Q: What does DFT-PBE give for rhombohedral CaGeS₂ in No. 166?
A: The theoretical direct gap Eg,dir is 1.627 eV.

In experiments on CsCl (Pm-3m), the band gap is 8.3 eV.
Q: What does DFT-PBE give for alpha-CsCl in No. 221?
A: The theoretical direct gap Eg,dir is 5.023 eV.

Task: estimate the WC result for cubic PdCs₂F₆ in No. 225 (+1% [111] uniaxial strain).
Answer: theoretical direct gap Eg,dir 2.297 eV

Task: estimate the GW (G₀W₀@PBEsol) result for trigonal Ga₃PAs₂ in No. 156 (+0.5% biaxial strain parallel to (0001)).
Answer: theoretical direct gap Eg,dir 1.147 eV

Task: estimate the B3LYP result for trigonal ordered CuGa₀.₅Al₀.₅O₂ in No. 164 (+1.2% biaxial strain parallel to (101̄0)).
Answer: theoretical direct gap Eg,dir 4.352 eV

Q: What does rev-vdW-DF2 give for hexagonal GeSb2Te4 in R-3m?
A: The theoretical direct gap Eg,dir is 0.252 eV.

Q: What does HSE06@PBE give for monoclinic TaSbO₅ in No. 12?
A: The theoretical direct gap Eg,dir is 3.735 eV.

Task: estimate the HSE06@PBE result for trigonal ZnCd₂S₂Se in No. 156 (+2.4% [112̄0] uniaxial strain).
Answer: theoretical direct gap Eg,dir 1.843 eV

In experiments on HfO2 (monoclinic, P21/c), the smallest direct gap is 5.61 eV (powder, 300 K, diffuse reflectance).
Task: estimate the HSE06@PBE result for t-HfO₂.
Answer: theoretical direct gap Eg,dir 6.630 eV

Q: What does HSE06@PBE give for trigonal ordered ZnS₀.₅Se₀.₅ in No. 156?
A: The theoretical direct gap Eg,dir is 2.566 eV.

In experiments on MgGeN2 (Pna21), the band gap is 4.28 eV (film, optical transmittance).
Task: estimate the DFT-HSE06 result for trigonal MgGeN₂ in No. 156 (applied [11̄00]–[0001] shear of +2.25%).
Answer: theoretical direct gap Eg,dir 1.441 eV

Q: What does DFT-PBE give for a sheet of BiCl₃?
A: The theoretical direct gap Eg,dir is 3.373 eV.

Task: estimate the DFT-HSE06 result for trigonal ordered Mg₀.₅Zn₀.₅S₀.₅Se₀.₅ in No. 156.
Answer: theoretical direct gap Eg,dir 2.676 eV

Q: What does HSE06@PBE give for a sheet of InSe?
A: The theoretical direct gap Eg,dir is 2.072 eV.

Task: estimate the GW (G₀W₀@PBE) result for rhombohedral ordered KCl₀.₅Br₀.₅ in No. 166.
Answer: theoretical direct gap Eg,dir 7.285 eV

Q: What does DFT-HSE06 give for a sheet of CdBr₂?
A: The theoretical direct gap Eg,dir is 4.460 eV.

Q: What does GLLB-SC give for monoclinic In₂YSc₃N₆ in No. 12?
A: The theoretical direct gap Eg,dir is 2.131 eV.

Task: estimate the BLYP result for Rb2TaNbO6 in P4/mmm.
Answer: theoretical direct gap Eg,dir 1.910 eV

Experimentally, Ga0.25Al0.75N (alloy, P63mc) has a band gap of 5.2 eV (film, doped, 295 K, photoluminescence).
Q: What does HSE06@PBE give for tetragonal ordered Ga₀.₂₅Al₀.₇₅N in No. 115 (-3.6% (110) biaxial strain, out-of-plane dimension fixed)?
A: The theoretical direct gap Eg,dir is 4.606 eV.

Q: What does GW (G₀W₀@PBE) give for rhombohedral NbBiLi₂O₆ in No. 148 (+1% biaxial strain parallel to (0001))?
A: The theoretical direct gap Eg,dir is 2.428 eV.

Q: What does HSE06@PBE give for trigonal ordered Ge₀.₂₅Si₀.₇₅C in No. 156 (-1.5% biaxial strain parallel to (0001))?
A: The theoretical direct gap Eg,dir is 4.383 eV.

Q: What does HSE06@PBE give for SnSi5C6 in P3m1 (-1% uniaxial strain along [0001])?
A: The theoretical direct gap Eg,dir is 3.564 eV.

Q: What does r2SCAN+rVV10 give for monoclinic ordered GeS₀.₂₅Se₀.₅Te₀.₂₅ in No. 6 (+2.25% biaxial strain parallel to (001))?
A: The theoretical direct gap Eg,dir is 1.006 eV.

Task: estimate the rSCAN result for SrC₂-I.
Answer: theoretical direct gap Eg,dir 2.772 eV